r2SCAN+U predicts that Ga3V5O12 (I212121) has a magnetic moment of 0.0 μB/atom.
the study of a defect (r2SCAN+rVV10, against HSE06's band edges) gives interstitial H in K2AgSb (Cmcm) a defect formation energy at mid-gap under the most favorable growth conditions of 1.47 eV and a defect formation energy of interstitial hydrogen in the +1 charge state for E_F at the top of the valence band of 0.63 eV.
HSE06 gives RhSn10Ge4SbO32 (F222) a theoretical band gap of 1.6 eV.
r2SCAN gives the (100) surface of KThPt4 (F-43m) (another cut) a surface formation energy of 1.1 J m⁻².
r2SCAN predicts that Ag2ZnGeSe2S2 (C2) has a magnetic moment of 0.0 μB/atom.
r2SCAN predicts that RhPtSb2 (P-3m1) has a theoretical density of 11.28 g/cm^3, an energy above the convex hull of competing phases of 2 meV atom⁻¹, a cohesive energy of 4.53 eV/atom and a density of states at the Fermi level of 0.45 per eV per atom.
r2SCAN gives GaTh2GeTe2 (Immm) a shear modulus of 42 GPa and a Young's modulus E of 107 GPa.
r2SCAN predicts that the (013) surface of Ni4B3 (Pnma) (no spin) has a surface formation energy of 2.2 J m⁻².
r2SCAN gives the (121) surface of CaNd3Ru4O12 (Pm) a surface formation energy of 1.5 J m⁻².
r2SCAN+rVV10 gives the (001) surface of PbLa2Sb2Te3 (P4/nmm) a surface formation energy of 0.3 J m⁻².
r2SCAN predicts that Bi6RuO12 (P-1) has a ΔE_f of -1.2 eV/atom.
r2SCAN predicts that Os2TaAl (Fm-3m) has a theoretical density of 16.49 g/cm^3, an energy above the convex hull of competing phases of -185 meV atom⁻¹ and a cohesive energy of 7.60 eV/atom.
r2SCAN predicts that the (011) surface of ordered NiGe0.5Si0.5 (P21/m) (no spin) has an E_vac − E_F of 4.8 eV.
r2SCAN+rVV10 predicts that the (01-15) surface of TlO(OH) (R3m) (remark: may be polar) has a surface formation energy of 0.8 J m⁻².
r2SCAN gives ZnAl4P2Se4 (C222) a ΔE_f of -0.9 eV/atom.
r2SCAN predicts that the (112) surface of Ti4WGe3 (I4/mcm) has a surface formation energy of 2.1 J m⁻².
r2SCAN gives Mn2Os3Si (Cmcm) a ΔE_f of -0.2 eV/atom.
r2SCAN predicts that Na3BiO4 (P2/c) has a mean atomic volume of 13 Å^3/atom. Experiment gives it a volume of 13.08 Å³/atom (diffraction).
r2SCAN+rVV10 predicts that the (01-16) surface of CdTe3 (P-3m1) (remark: perhaps lowered by a distortion) has a surface formation energy of 0.1 J m⁻².
the study of doping limits (r2SCAN, against HSE06's band edges) predicts that ordered ZnTe0.125Se0.5S0.375 (P3m1) has a p-type pinning level E_pin − E_VBM of -1.09 eV and an n-type doping limit below the CBM of 0.09 eV.
r2SCAN predicts that Rb3TlCu2Nb2O2Te6 (P21) has a mean atomic volume of 33 Å^3/atom.
r2SCAN gives the (102) surface of BaCuSeF (P4/nmm) a VBM depth below vacuum of 3.2 eV. In the lab, BaCuSeF (P4/nmm) shows an ionisation energy of 5.17 eV (film, XPS/UPS).
r2SCAN predicts that vacancy-ordered double perovskite Cs2TeCl6 (Fm-3m) has a shear modulus of 7 GPa and a Young's modulus E of 17 GPa.
r2SCAN gives the (041) surface of WMo3N4 (Cmc21) a surface formation energy of 2.4 J m⁻².
r2SCAN gives BaSc2TeSe2S (Cmcm) a theoretical density of 4.83 g/cm^3, an energy above the convex hull of competing phases of 29 meV atom⁻¹ and a cohesive energy of 4.95 eV/atom.
r2SCAN+rVV10 predicts that Sc15N17 (I4mm) has a shear modulus of 142 GPa and a Young's modulus E of 339 GPa.
HSE06 with spin-orbit coupling predicts that ordered Ge0.5Si0.5P (R3m) has a theoretical band gap of 1.1 eV.
r2SCAN+rVV10 gives Li9Sr2Cu19 (P-3m1) a mean atomic volume of 16 Å^3/atom.
r2SCAN predicts that Al2W3N6 (Cmcm) has a theoretical density of 9.91 g/cm^3, an energy above the convex hull of competing phases of 99 meV atom⁻¹ and a cohesive energy of 6.31 eV/atom.
r2SCAN+rVV10 gives La11Ni8Sb11 (C2) a ΔE_f of -1.1 eV/atom.
r2SCAN predicts that the (10-10) surface of HfNi3 (P63/mmc) (no spin) has an E_vac − E_F of 4.0 eV.
r2SCAN gives Mn2Pb (I4/mmm) a theoretical density of 8.69 g/cm^3, a cohesive energy of 2.90 eV/atom and a density of states at the Fermi level of 0.384 per eV per atom.